Computed values

Task: estimate the GGA-PBE result for monoclinic Hf₂Ti₃N₅ (C2/m) (+2.25% [001] uniaxial strain).
Answer: N(E) within ~0.2 eV of E_F 0.407 states/eV per atom, strain-induced change in total energy 5.629 meV atom⁻¹ and uniaxial stress σ (positive in tension) 7.684 GPa

Q: What does MACE-MPA-0 (machine-learned potential) give for monoclinic Cd₂SiMoO₇ (Cm) (-1% [010] uniaxial strain)?
A: The atomic volume is 14.3 Å³/atom.

Q: What does GGA-PBEsol give for monoclinic SbNbO₄ (P2₁/c)?
A: The E_f is -2.14 eV per atom.

Q: What does GGA-PBEsol give for tetragonal InSc₄N₅ (I4/m)?
A: The softest optical mode frequency at q = 0 (negative if unstable) is 166.0 cm⁻¹ and the mean high-frequency relative permittivity is 10.04.

Q: What does r²SCAN give for tetragonal LaSbAl₂O₆ (I4̄2m)?
A: The E_f is -2.90 eV per atom.

Q: What does PET-OMat-S+D3(BJ) (machine-learned potential) give for triclinic CHfSiO₆ (P1) (+2% equibiaxial strain in (100))?
A: The atomic volume is 12.3 Å³/atom.

Task: estimate the GGA-PBE result for orthorhombic AgCuZrS₃ (Cmcm).
Answer: electron effective mass 0.41 m0

Q: What does GGA-PBE give for Ge5SnN8 (Pm)?
A: The E_f is 0.10 eV per atom.

In experiments on GaAlO3 (alloy, R-3c), the band gap is 6.45 eV (film, XPS energy-loss onset).
Q: What does PBE0@PBE give for monoclinic GaAlO₃ (Cm) (+1.5% [100] uniaxial strain)?
A: The computed electronic band gap is 5.46 eV.

Q: What does GGA-PBE give for tetragonal Sr₂PdTeO₆ (I4/m) (remark: doubtful: it includes the strain energy of another functional's geometry)?
A: The E_f is -1.64 eV per atom.

Task: estimate the PET-OMAD-S (machine-learned potential) result for rhombohedral Si₇C₃ (R3m) (-1.5% equibiaxial strain in (0001)).
Answer: strain-induced change in total energy 2.155 meV atom⁻¹ and half-trace of the in-plane stress tensor (compression negative) -1.252 GPa

Task: estimate the LDA result for trigonal NbWTe₄ (P3̄m1) (remark: doubtful).
Answer: N(E) within ~0.4 eV of E_F 0.443 states/eV per atom

Task: estimate the GGA-PBEsol result for triclinic Mg₄Si₃GeN₈ (P1).
Answer: atomic volume 10.9 Å³/atom

Q: What does LDA give for MgZnCl4 (P-4m2) (-2% uniaxial strain along [110])?
A: The electron effective mass is 0.41 m0.

Task: estimate the PET-OMat-S (machine-learned potential) result for rhombohedral InGaAsSb (R3m) (-1% [0001] uniaxial strain).
Answer: atomic volume 30.0 Å³/atom

Task: estimate the HSE06@PBE result for tetragonal KNbO₃ (P4mm).
Answer: computed electronic band gap 3.48 eV